formula & symmetry & case & functional & result & experiment \\
\hline
NiCrO$_4$ & Cmcm & - & r2SCAN+rVV10 & net magnetic moment μ 0.00 μ_B/atom & - \\
Cr$_2$O$_5$ & P1 & - & r2SCAN+U & mass per unit volume 2.64 g/cm^3; E$_{hull}$ (compound itself excluded from the hull) 169 meV atom⁻¹ & - \\
Pa$_2$Ru$_2$Sn & P4/mbm & temperature: 1200 & PET-MAD & mean α$_L$ (300–1200 K) from uMLIP molecular dynamics 2.0 ppm/°C & - \\
KPt$_2$B$_2$ & Fddd & - & DFT (PBE) & mass per unit volume 9.24 g/cm^3; E$_{hull}$ (compound itself excluded from the hull) 6 meV atom⁻¹; cohesive energy E$_c$ 5.09 eV/atom; DOS at E$_F$ 0.22 per eV per atom & - \\
Fe$_3$Co$_2$Ga & P4/mmm & - & r2SCAN with spin-orbit coupling in second variation & magnetocrystalline anisotropy constant K (r2SCAN) 0.47 MJ/m³; r2SCAN MAE per magnetic atom 0.042 meV; r2SCAN m$_{orb}$ at the site with the largest local moment 0.044 Bohr magnetons & - \\
WB & P2$_1$3 & - & DFT (PBE) & mean atomic volume 11.4 Å^3/atom & WB (I41/amd): volume = 10.27 Å³/atom (diffraction) \\
MnVO$_3$ & Cc & - & PBE+U & mean atomic volume 10.8 Å^3/atom & - \\
Ca$_2$ZnN$_2$ & I4/mmm & start: r²SCAN & G0W0@r2SCAN & lowest direct r2SCAN+G0W0 bandgap 2.30 eV; energy of the minimum direct gap above E$_g$ in r²SCAN-based G₀W₀ 0.40 eV & smallest direct gap = 1.9 eV (crystalline Ca2ZnN2, powder) \\